With hybrid DFT (HSE06), we obtain for PbSeSnTe (Pmmm) (at 2 GPa) a theoretical band gap of 0.0 eV.
With hybrid DFT (HSE06), we obtain for AsHf2Sc (Cmcm) a theoretical band gap of 0.0 eV.
With OFR2, we obtain for IrMn3RhSe8 (Cm) (at 1 GPa) (remark: not the ground state) a theoretical band gap of 0.0 eV.
Calculations on TiAu4Zn3 (P4/mmm) with DFT-PBEsol yield a theoretical band gap of 0.0 eV.
Calculations on AgBiSe2 (silver bismuth selenide) (R3m) with hybrid DFT (HSE06) yield a theoretical band gap of 1.7 eV. In the lab, AgBiSe2 (P-3m1) shows a band gap of 0.6 eV (at an unstated temperature).
Calculations on YTaN2O (Pmc21) with hybrid DFT (HSE06) yield a theoretical band gap of 3.6 eV. In the lab, YTaN2O (alloy, Pnma) shows a band gap of 2.1 eV (diffuse reflectance).
With hybrid DFT (HSE06), we obtain for Sn2As2Te5 (P-3m1) (remark: doubtful) a theoretical band gap of 0.3 eV.
Calculations on ordered Zr0.5Ti0.5N (Cm) with mBEEF yield a theoretical band gap of 0.0 eV.
With optPBE-vdW, we obtain for HfLu3N4Sc (Cm) (+3% shear strain between [010] and [100]) a theoretical band gap of 0.0 eV.
Calculations on B3 zinc(II) oxide (+3.38% shear strain between [110] and [001]) with DD-RSH-CAM (remark: doubtful: differences from other cells or methods may come from unequal k-meshes, smearings or other settings) yield a theoretical band gap of 3.2 eV. In the lab, unstrained ZnO (zinc blende, F-43m) shows a band gap of 3.27 eV.
Calculations on ordered Cs0.5Rb0.5O (Aem2) (C2 order with 50% unlike pairs) with hybrid DFT (HSE06) yield a theoretical band gap of 3.4 eV.
With DFT-PBEsol, we obtain for MoTa6 (I4/mmm) (at 1.5 GPa) a theoretical band gap of 0.0 eV.
Calculations on BaO4Ru (I4_1/a) with hybrid DFT (HSE06) (remark: not the ground state) yield a theoretical band gap of 2.1 eV.
With DFT (LDA), we obtain for Br10CsP2Rb3 (Pmm2) a theoretical band gap of 2.1 eV.
Calculations on H8SnSr2 (C2/m) (+2% biaxial strain in the (001) plane, other dimensions held) with DFT-PBEsol yield a theoretical band gap of 2.0 eV.
Calculations on C2CoLa (P4/nmm) (on the lattice of ScCoC2) with revTPSS yield a theoretical band gap of 0.0 eV.
With rSCAN, we obtain for HfPt2Se8Sn (P2/m) a theoretical band gap of 0.5 eV.
With DFT (r2SCAN), we obtain for B3In2N5 (I-4m2) (at 2 GPa) a theoretical band gap of 0.9 eV.
With hybrid DFT (HSE06), we obtain for O7Sn2Ta2 (C2/m) (+2% biaxial strain in the (001) plane) a theoretical band gap of 2.7 eV.
Calculations on InS2Se2Ta2 (Cm) with DFT (r2SCAN) yield a theoretical band gap of 0.0 eV.
With HSE06+D3, we obtain for Ga3In5SSe7 (P3m1) (at 1.5 GPa) a theoretical band gap of 1.3 eV.
With r²SCAN+D3(BJ), we obtain for C6H8N10O10 (P-1) (remark: doubtful: the cell isn't fully relaxed) a theoretical band gap of 2.6 eV.
Calculations on Pd3Au3In2 (Pmmm) with DFT (r2SCAN) yield a theoretical band gap of 0.0 eV.
With sX-LDA, we obtain for HfNi2Si2 (I4/mmm) a theoretical band gap of 0.0 eV.
With DFT-PBEsol, we obtain for LuSe4Ta (P2/c) (+3.6% shear strain between [001] and [010]) a theoretical band gap of 0.5 eV.
Calculations on Ba2Cu3In9Sr (Fmm2) with hybrid DFT (HSE06) yield a theoretical band gap of 0.0 eV.
With HSE06+D3, we obtain for CH4N2O (Pnma) a theoretical band gap of 6.9 eV.
With hybrid DFT (HSE06), we obtain for YGe3 (Cmcm) (+2% biaxial strain in the (100) plane) a theoretical band gap of 0.0 eV.
Calculations on Cd5HgS3Se2Te (Cm) (-2.4% biaxial strain in the (001) plane) with DFT (LDA) yield a theoretical band gap of 0.0 eV.
Calculations on Ag2GeTe3 (Cmc2_1) with hybrid DFT (HSE06) yield a theoretical band gap of 0.7 eV. When Ag2GeTe3 (phase not stated) is measured, the band gap is 0.25 eV (thermal gap, transport).
Calculations on Bi2O6Se (Ccce) with HSE12s yield a theoretical band gap of 3.6 eV.
Calculations on Li2O (Pnma) (+3% biaxial strain in the (100) plane) with GLLB-SC yield a theoretical band gap of 8.9 eV. Experimentally, unstrained Li2O (Fm-3m) has an optical gap of 6.6 eV (optical absorption).